Computed values

At the SOGGA level, Pd4Pt4Fe in I4/mmm, No. 139 shows an electronic density of states near the Fermi level (within about 0.2 eV) of 1.003 states/eV per atom, a spin polarization near the Fermi level of -7.22 % and a maximum atom-resolved spin moment of 3.285 μ_B.

At the DFT (LDA) level, PdNi2Co in P4/mmm, No. 123 (+2% biaxial strain in the (001) plane) shows an electronic density of states near the Fermi level (within about 0.2 eV) of 1.210 states/eV per atom, an avg. Fermi velocity v_F of 2.839 10⁵ m/s, a spin polarization near the Fermi level of -64.28 % and a maximum atom-resolved spin moment of 1.760 μ_B.

At the LDA+U+SOC level, Mg5Eu in P6/mmm, No. 191 shows an electronic density of states near the Fermi level (within about 0.2 eV) of 0.573 states/eV per atom, a maximum atom-resolved spin moment of 6.745 μ_B and a highest atom-resolved orbital moment m_L in absolute value of 0.018 μ_B.

At the DFT-r2SCAN level, MnFeCo2Ni4 in Pmm2 shows an electronic density of states near the Fermi level (within about 0.2 eV) of 0.614 states/eV per atom, a spin polarization near the Fermi level of -54.29 % and a maximum atom-resolved spin moment of 3.501 μ_B.

At the WC level, cubic RuSrO3 in Pm-3m, No. 221 shows an electronic density of states near the Fermi level (within about 0.2 eV) of 0.541 states/eV per atom, a spin polarization near the Fermi level of 6.34 % and a maximum atom-resolved spin moment of 1.017 μ_B. Measurements on RuSrO3 (Pnma) find an ordered moment of 1.4 μB (for Ru, neutron powder diffraction).

According to DFT-PBEsol, AuPt4Hf5 in P4/mmm, No. 123 (on the lattice of Ti5Pt4Au) has an electronic density of states near the Fermi level (within about 0.2 eV) of 0.664 states/eV per atom, a G_VRH of 117.3 GPa, an aggregate Young's modulus Y (VRH) of 315.0 GPa, a C11 of 459.1 GPa, a C12 of 216.9 GPa and a C13 of 290.9 GPa.

At the DFT-r2SCAN level, Au4Co4W in Cm, No. 8 shows an electronic density of states near the Fermi level (within about 0.2 eV) of 0.663 states/eV per atom, a spin polarization near the Fermi level of -2.31 % and a maximum atom-resolved spin moment of 2.043 μ_B.

According to DFT-r2SCAN, Au6PtCoMn in Cm, No. 8 has an electronic density of states near the Fermi level (within about 0.2 eV) of 0.368 states/eV per atom, a spin polarization near the Fermi level of -25.39 % and a maximum atom-resolved spin moment of 4.338 μ_B.

At the DFT-PBEsol level, Sn4AgNi2 in R-3m, No. 166 shows an electronic density of states near the Fermi level (within about 0.2 eV) of 0.360 states/eV per atom.

At the DFT-PBEsol level, SnHf3 in P6_3/mmc, No. 194 shows an electronic density of states near the Fermi level (within about 0.2 eV) of 0.734 states/eV per atom.

According to DFT-PBEsol, Ga4Rh2Zr3 in P-6, No. 174 (at 16 GPa) has an electronic density of states near the Fermi level (within about 0.2 eV) of 0.282 states/eV per atom.

According to DFT-HSE06, Ta6GeSb in Pm-3 has an electronic density of states near the Fermi level (within about 0.2 eV) of 0.564 states/eV per atom.

According to DFT-PBEsol, NbTi3 in Pmmn, No. 59 (+0.75% shear strain between [100] and [010]) has an electronic density of states near the Fermi level (within about 0.2 eV) of 1.288 states/eV per atom, an elastic strain energy of 0.083 meV/atom and a shear stress τ of 0.205 GPa.

At the DFT-PBEsol level, InPt6Mn in P4/mmm, No. 123 (+5.4% shear strain between [110] and [001]) shows an electronic density of states near the Fermi level (within about 0.2 eV) of 0.750 states/eV per atom, a spin polarization near the Fermi level of 15.20 %, a maximum atom-resolved spin moment of 3.609 μ_B, an elastic strain energy of 12.93 meV/atom and a shear stress τ of 5.081 GPa.

At the HSE06+D3(BJ) level, TiHf2Te6 in C2/m, No. 12 (-1% biaxial strain in the (100) plane) shows an electronic density of states near the Fermi level (within about 0.2 eV) of 0.149 states/eV per atom.

At the DFT-PBEsol level, Ga2In2MgSr in P-3m1, No. 164 shows an electronic density of states near the Fermi level (within about 0.2 eV) of 0.458 states/eV per atom.

According to SCAN, FeNiAl2 in P4/mmm has an electronic density of states near the Fermi level (within about 0.2 eV) of 0.430 states/eV per atom and an avg. Fermi velocity v_F of 4.080 10⁵ m/s.

According to DFT-r2SCAN, RuPdEuGe2 in I-4m2, No. 119 (remark: doubtful: the average over energy may be far from the value at the Fermi level itself, and can even change the other way) has an electronic density of states near the Fermi level (within about 0.2 eV) of 0.733 states/eV per atom and a spin polarization near the Fermi level of 54.70 %.

At the DFT-r2SCAN level, Pd2Hf2SiGe3 in Amm2, No. 38 shows an electronic density of states near the Fermi level (within about 0.2 eV) of 0.246 states/eV per atom.

According to DFT (LDA), Ni2Zr3HfGe2Si2 in Cm, No. 8 (at 10 GPa) has an electronic density of states near the Fermi level (within about 0.2 eV) of 0.560 states/eV per atom.

At the DFT-PBEsol level, In2Pd in I4/mcm, No. 140 (remark: doubtful) shows an electronic density of states near the Fermi level (within about 0.2 eV) of 0.370 states/eV per atom.

According to optB88-vdW, RuOCl2 in Immm, No. 71 (at 6 GPa) has an electronic density of states near the Fermi level (within about 0.2 eV) of 0.258 states/eV per atom and an avg. Fermi velocity v_F of 6.873 10⁵ m/s.

At the DFT-HSE06 level, AgCaTe2 in P4/mmm, No. 123 (on the lattice of CaAgSe2) shows an electronic density of states near the Fermi level (within about 0.2 eV) of 0.299 states/eV per atom and an avg. Fermi velocity v_F of 8.225 10⁵ m/s.

According to DFT (LDA), BaSrCuP2 in Cmc21 has an electronic density of states near the Fermi level (within about 0.2 eV) of 0.612 states/eV per atom.